Computed values

As2BaCr2 (I4/mmm) was studied in DFT-PBE, where its volume equals 21.9 Å³ per atom.
tetragonal Na3SbS4 (P-421c) was studied in DFT-HSE06, where its theoretical least direct gap equals 3.10 eV.
Within DFT-PBE, AgMnF4 (P21/c) is found to have a volume of 14.8 Å³ per atom.
Within r2SCAN+rVV10, CuGa2Se3Cl (Cm) is found to have a net moment of 0.00 μB per atom.
Pb3Cr2(PO4)4 (P21/c) was studied in r2SCAN+U, where its net moment equals 0.00 μB per atom.
Within DFT-r2SCAN, Gd3AgGa5 (P-62m) is found to have a net moment of 0.00 μB per atom.
Within G0W0 with spin-orbit coupling, Cl6Rb3Y (P4_2/m) is found to have a theoretical band gap of 8.48 eV.
B3O4F (Fdd2) was studied in DFT-r2SCAN, where its net moment equals 0.00 μB per atom.
Within DFT-r2SCAN, C2MgN2Pt (Amm2) is found to have a volume of 14.5 Å³ per atom.
CsBePO4 (F-43m) was studied in DFT-r2SCAN, where its energy of formation equals -2.62 eV per atom.
Within HSEsol, Br3CsCu2 (Cmcm) is found to have a theoretical band gap of 3.07 eV. When it is measured, the optical gap is 3.89 eV (powder, photoluminescence excitation peak at room temperature).
Mg5Tl (Cm) was studied in DFT-r2SCAN, where its volume equals 23.4 Å³ per atom.
Within r2SCAN+D4, Cl4O3S2 (P-1) is found to have a density of 2.26 g/cm³ and an energy above competing phases of 67 meV/atom.
YOF (P21/c) (no spin) was studied in r2SCANh, where its energy of formation equals -4.24 eV per atom. As measured, YOF (R-3m) has a formation enthalpy of -1235 kJ/mol (powder, 298 K, oxide melt drop solution calorimetry).
Within optB86b-vdW, BiFHgOSe (P4/nmm) is found to have an energy of formation of -1.04 eV per atom.
Within DFT-r2SCAN, Co4FeMnTi2 (R3m) is found to have a density of 7.37 g/cm³, an energy above competing phases of 107 meV/atom, a cohesive energy of 4.77 eV/atom and a states at Fermi level of 0.47 per eV per atom.
Within optB86b-vdW, I8PtTe (P2) is found to have a volume of 37.6 Å³ per atom.
Cs2Mg5Pb3 (P4/nmm) was studied in DFT-r2SCAN, where its density equals 5.00 g/cm³, its energy above competing phases equals 42 meV/atom, its cohesive energy equals 2.04 eV/atom and its states at Fermi level equals 0.36 per eV per atom.
Cs3F4S2Sb (P1) was studied in r2SCAN+rVV10, where its volume equals 26.5 Å³ per atom.
Within r2SCAN+U, FeO6Ti2 (Fddd) is found to have an energy of formation of -2.56 eV per atom.
The (001) surface of Sr3Zr2O7 (I4/mmm) was studied in PET-MAD, on a structure that it relaxed and DFT didn't, where its adsorption energy of CO by a learned potential, which relaxed the structure equals -0.36 eV.
Within DFT-PBEsol, NSr (C2/m) is found to have an energy of formation of -0.62 eV per atom.
CsAuS (Cmcm) was studied in DD-r2SCANH with spin-orbit coupling, where its theoretical band gap equals 3.50 eV.
Within r2SCAN+D4, AgAuF8 (P-1) is found to have a theoretical band gap of 1.51 eV.